DFT results

With PBEsol, we obtain for Pb2SeS (P4/mmm, #123) a transverse speed of sound in a polycrystal of 1.953 km/s and an elastic Debye temperature of 215.3 K.
Calculations on BaCaSe2 (P4/mmm) with PBEsol yield a transverse speed of sound in a polycrystal of 2.416 km/s and an elastic Debye temperature of 254.6 K.
Calculations on Rb2TiBr2Cl4 (I4/mmm, #139) with PET-OMAD-S (machine-learned potential) yield a transverse speed of sound in a polycrystal of 1.462 km/s and an elastic Debye temperature of 158.5 K.
With PBEsol, we obtain for LaGaSe2 (Pmn21, #31) a transverse speed of sound in a polycrystal of 2.445 km/s and an elastic Debye temperature of 280.4 K.
Calculations on MgZn2C3N6 (C2/m, #12) with PET-OMat-S (machine-learned potential) yield a transverse speed of sound in a polycrystal of 2.958 km/s and an elastic Debye temperature of 444.8 K.
Calculations on BaSrC4 (P-1) with PBEsol yield a transverse speed of sound in a polycrystal of 1.794 km/s and an elastic Debye temperature of 220.1 K.
Calculations on Mn3Pd2PtNi6 (C2/m, #12) with SevenNet-0 (machine-learned potential) yield a transverse speed of sound in a polycrystal of 2.225 km/s and an elastic Debye temperature of 319.4 K.
With PBEsol, we obtain for sphalerite zinc(II) selenide a transverse speed of sound in a polycrystal of 2.312 km/s and an elastic Debye temperature of 273.4 K. In the lab, it shows a transverse speed of sound of 2.46 km/s and a Debye temperature of 273 K (from elastic constants, from measured elastic constants).
Calculations on MgZn2Cd2Te5 (P1, #1) with PBEsol yield a transverse speed of sound in a polycrystal of 1.756 km/s, an elastic Debye temperature of 185.9 K and a hole mass (harmonic mean over directions) of 0.211 m_e.
Calculations on MgCdZnS3 (Imm2) with PBEsol yield a transverse speed of sound in a polycrystal of 2.402 km/s and an elastic Debye temperature of 286.7 K.
Calculations on Zn2TiGeO6 (R3, #146) with rigid-ion Morse (force field) yield a transverse speed of sound in a polycrystal of 4.391 km/s and an elastic Debye temperature of 681.2 K.
With HSE06, we obtain for ZnNiO2 (Pmmm, #47) a transverse speed of sound in a polycrystal of 3.682 km/s and an elastic Debye temperature of 579.5 K.